We ran PET-MAD-S 1.6 (machine-learned potential) on ZrSe$_2$ (P4$_2$/nmc) and found that its volume is 24.5 Å³ per atom. We ran PBEsol on a 2D sheet of Fe$_2$PCl (uniaxial strain of -0.5% parallel to the shortest primitive vector) (remark: doubtful: the cells may differ in a second way, such as a distortion that only some of them made, so their differences needn't come from the stated change) and found that its mean distance to the nearest neighbour is 2.292 Å, its height between the outermost atoms is 3.133 Å, its shortest distance from Fe to its first shell of neighbours is 2.261 Å, its longest distance from Fe to its first shell of neighbours is 2.427 Å and its transverse strain in the plane is 1.559 %. We ran LDA on CoCdCr$_4$O$_8$ (F$\bar{4}$3m) (remark: not the ground state) and found that its net magnetic moment is 1.06 μB per atom. When ZrCo$_3$B$_2$ (P6/mmm) (uniaxially strained by +2% along [11$\bar{2}$0], zero transverse strain) is calculated with PBEsol, the density of states within about 0.2 eV of the Fermi level is 0.557 states/eV per atom, the energy relative to the unstrained cell is 5.565 meV/atom and the uniaxial stress, positive in tension is 8.693 GPa. When Hf$_2$ZrGeO$_8$ (Pmm2) is calculated with GW (G0W0 from PBE), the calculated smallest direct gap is 2.079 eV. We ran PBE on CaCoGe$_2$ (Immm) and found that its formation energy is -0.42 eV per atom. When Pb2HfTiO6 (P4/mmm) (at 6 GPa) is calculated with PBEsol, the change in volume is -3.012 %. When Sc$_3$AlIn$_2$N$_6$ (P31m) is calculated with SevenNet-l3i5 (machine-learned potential), the formation energy is -1.04 eV per atom. When MgGaSe$_2$I (P2/m) is calculated with PET-OMat-S+D3(BJ) (machine-learned potential) (remark: without LO-TO splitting), the highest zone-center phonon frequency is 294 cm⁻¹. We ran r2SCAN on Al$_2$GaN$_3$ (P3m1) and found that its elastic constant C33 is 398.7 GPa, its elastic constant C44 is 111.4 GPa, its Poisson's ratio (Hill average) is 0.247, its Vickers hardness (empirical estimate) is 18.98 GPa, its longitudinal speed of sound in a polycrystal is 9.357 km/s and its transverse speed of sound in a polycrystal is 5.423 km/s. When ZrGeSi2O8 (P2/m) (+1% biaxial strain in the (100) plane) is calculated with rigid-ion Morse (force field), the volume is 9.8 Å³ per atom. We ran LDA on CuO (P6$_3$mc) and found that its elastic Debye temperature is 290.1 K. In experiments on CuO (C2/c), the Debye temperature is 390 K (calorimetric, low-temperature heat capacity).